First-principles data

According to mBEEF, the point defect V_Ti^{0} (site 1 of 2) in TiNbC (space group #160) (pure-element reservoirs, 24-atom supercell) (remark: doubtful: it includes the strain energy of another functional's geometry) has an E_f of 4.0 eV.
At the r2SCAN+SOC level, a Hf4RhCu(101) slab (space group #123) (12.2 Å thick) (remark: doubtful: it includes the strain energy of another functional's geometry) shows a surface energy of 2.3 J/m².
According to PET-OMat-S (machine-learned potential), Ta2Mo3 (space group #166) (remark: without LO-TO splitting) has a highest phonon wavenumber at q = 0 (without LO–TO splitting) of 237 cm-1.
According to DFT-PBEsol, a KGa(010) slab (space group #62) (8.9 Å thick) has a vacuum work function of 2.0 eV.
At the DFT-r2SCAN level, NaHF2 (space group #166) shows a unit-cell edge length c of 13.74 Å. When it is measured, a = 3.474, c = 13.75 Å (diffraction).
At the DFT-PBEsol level, the (100) surface of ScCuOS (space group P4/nmm) (10.8 Å film) (remark: doubtful: the cells may differ in a second way, such as a distortion that only some of them made, so their differences needn't come from the stated change) shows a surface energy of 0.8 J/m².
According to optB86b-vdW, Hf substituting for Ti (next to 6 Al and 6 Ti) in TiAl (space group Pmma) (1 in 16) (remark: doubtful: it includes the strain energy of another functional's geometry) has a substitution energy E_sub of 0.3 eV.
According to r2SCAN+rVV10, a Ta7Mo(100) slab (space group #139) (9.2 Å thick) (remark: doubtful) has a mean density of states in a window of roughly ±0.2 eV centred on E_F of 1.057 states/eV per atom.